Calculated properties

Q: What does PBE give for Cd2Ta2O7 (Fd-3m)?
A: The calculated maximum bandgap in the neighbourhood of the Fermi energy is 2.017 eV and the calculated occupied-unoccupied gap is 2.017 eV.
Experiment gives it a band gap of 3.35 eV.

Q: What does LAK give for rhombohedral rhodium(III) sulfide (No. 167)?
A: The calculated minimum vertical band gap is 0.992 eV.
In the lab, Rh2S3 (orthorhombic, Pbcn) shows a band gap of 0.8 eV (thermal gap).

Task: estimate the MACE-MPA-0 (machine-learned potential) result for the (100) surface of BaAgNiP2 (I-4m2) (4.1 Å film).
Answer: surface formation energy 0.5 J m⁻²

Q: What does PBE give for a (110) slab of tetragonal YSc$_{2}$In$_{2}$N$_{5}$ (No. 107) (4.7 Å thick film)?
A: The surface formation energy is 0.8 J m⁻².

Q: What does PW91 give for a (110) slab of BC8 germanium (5.0-Å-thick slab passivated with hydrogen) (remark: doubtful: it includes the strain energy of another functional's geometry)?
A: The excess energy per unit surface area vs. the bulk and free H$_{2}$ molecules is 0.167 J m⁻².

Task: estimate the LDA result for a (010) slab of orthorhombic SnGeO$_{4}$ (No. 65) (13.3 Å thick film).
Answer: calculated band-gap energy 0.7 eV

Task: estimate the PBE result for a (100) slab of orthorhombic CdZn$_{4}$STe$_{4}$ (No. 44) (8.7 Å thick film).
Answer: conduction band minimum below the vacuum level 3.7 eV

Task: estimate the HSE06@PBE result for a 2D sheet of InGaS$_{2}$ (remark: doubtful).
Answer: E$_{vac}$ − E$_{VBM}$ 6.9 eV

Q: What does PBEsol give for a neutral Bi-on-Te antisite defect (site 2 of 7) in trigonal GeBi$_{3}$SbTe$_{7}$ (No. 156) (36-atom simulation cell, with respect to the elemental phases) (remark: doubtful: it includes the strain energy of another functional's geometry)?
A: The ΔE$_{f}$ is 1.3 eV.

Q: What does SevenNet-0 (machine-learned potential) give for trigonal In$_{6}$Sb$_{2}$AsP$_{3}$ (No. 157)?
A: The Voigt–Reuss–Hill shear modulus is 14.06 GPa, the E$_{VRH}$ is 37.83 GPa, the maximum zone-centre vibrational frequency of the computational cell is 287.5 cm⁻¹, the mixing enthalpy with respect to P3m1 In$_{2}$AsP and P3m1 In$_{2}$SbP is 1.755 meV atom⁻¹, the Poisson's ratio from the Hill-averaged bulk and shear moduli is 0.345 and the Vickers hardness H$_{V}$ from an empirical formula is 2.124 GPa.

Task: estimate the rVV10 result for monoclinic CdNiCl$_{4}$ (No. 12).
Answer: lattice parameter a 11.53 Å, unit-cell parameter b 3.669 Å, lattice constant c 6.492 Å, mass per unit volume 3.860 g cm⁻³, average distance from each atom to its closest neighbor 2.480 Å and angle β between the conventional lattice vectors a and c 101.4 °

Task: estimate the SCAN result for rock-salt lithium bromide (No. 225).
Answer: volume 21 A^3/atom
As measured, it has a volume of 20.81 Å³/atom (diffraction).

Task: estimate the PBE result for the (100) surface of TaIrSi2 (Pmn21) (10.3 Å film).
Answer: E$_{vac}$ − E$_{F}$ 4.5 eV

Q: What does PBE give for the (100) surface of Rb2PtS2 (Immm) (3.7 Å film)?
A: The E$_{vac}$ − E$_{F}$ is 3.1 eV.

Task: estimate the MACE-MPA-0 (machine-learned potential) result for N substituting for Se (4-fold site) in ZrSe2 (P21/c) (1 in 16).
Answer: ΔE$_{sub}$ 0.6 eV

Q: What does PBE give for a (010) slab of orthorhombic Ga$_{3}$P$_{2}$Sb (No. 44) (6.1 Å thick film)?
A: The E$_{vac}$ − E$_{F}$ is 4.7 eV.

Task: estimate the rigid-ion Morse (force field) result for the (001) surface of karrooite (MgTi2O5) (Cmcm) (5.1 Å film).
Answer: surface formation energy 1.4 J m⁻²

Q: What does PBEsol give for the (110) surface of TaTe4 (P4/mcc) (18.4 Å film)?
A: The E$_{vac}$ − E$_{F}$ is 3.9 eV.

Q: What does PBE give for rhombohedral GST124 (No. 160) (remark: doubtful: it includes the strain energy of another functional's geometry)?
A: The ΔH$_{f}$ is -0.1 eV/atom.
Measurements on GeSb2Te4 (phase not stated) find a formation enthalpy of -92 kJ/mol.

Q: What does PW91 give for a sheet of VSe2?
A: The density of states within about 0.4 eV of the Fermi energy is 0.599 states/eV per atom, the degree of spin polarisation around E$_{F}$ is 70.25 % and the highest spin moment of any atom is 1.250 μB.

Task: estimate the PET-OMAD-S (machine-learned potential) result for the (111) surface of L12 TiPt3 (Pm-3m) (6.8 Å film).
Answer: surface formation energy 1.9 J m⁻²

Task: estimate the PW91 result for a (001) slab of rock-salt strontium sulfide (17.9 Å thick film).
Answer: conduction band minimum below the vacuum level 2.2 eV

Q: What does PET-OMat-S (machine-learned potential) give for the (11-20) surface of ZrNbN2 (P-6m2) (4.6 Å film)?
A: The surface formation energy is 2.1 J m⁻².

Q: What does r2SCAN give for a 2D sheet of monoclinic Mo$_{2}$S$_{3}$Se (No. 11) (2 ML)?
A: The E$_{vac}$ − E$_{VBM}$ is 5.2 eV.